DFT results

compound  symmetry  case  method  result  experiment
monoclinic TiVO4  P21/c, No. 14  (001) in-plane biaxial strain of +0.5%  DFT-LDA  net spin moment 0.2 μB/atom  -
monoclinic HfTi3O8  C2/m, No. 12  -  r2SCAN+rVV10  theoretical lowest direct band-gap energy E_dir 2.312 eV  -
LaPt3Ga2  P6/mmm  -  r2SCAN+rVV10  N(E) within ~0.2 eV of EF 0.322 states/eV per atom  -
hexagonal NaNbS2  P63/mmc, No. 194  (0001) in-plane biaxial strain of -0.75%  DFT (PBE)  lowest optical-branch frequency at the BZ center (negative for an imaginary mode) 51.95 cm^-1  -
Sn2GeTe4Se2  -  sheet  rSCAN  theoretical band-gap energy 0.0 eV  -
BaHfO2F2  R3m  at 3 GPa  DFT (PBE)  volume 15 Å^3/atom  -
bcc Cr  -  -  AM05  N(E) within ~0.2 eV of EF 0.665 states/eV per atom; average Fermi velocity 5.425 10⁵ m/s; Hill-averaged shear modulus GH 141.9 GPa; Hill Young's modulus EH 367.1 GPa; single-crystal elastic constant C11 553.3 GPa; single-crystal elastic constant C12 167.6 GPa  shear modulus 115.3 GPa (bcc), Young's modulus 279.1 GPa (isotropic), C11 350 GPa (bcc), C12 67.8 GPa (single crystal, 300 K)
hexagonal SiGe  P63/mmc, No. 194  +2.4% axial strain in the [11-20] direction  GFN1-xTB (tight binding)  lowest optical-branch frequency at the BZ center (negative for an imaginary mode) 50.03 cm^-1  -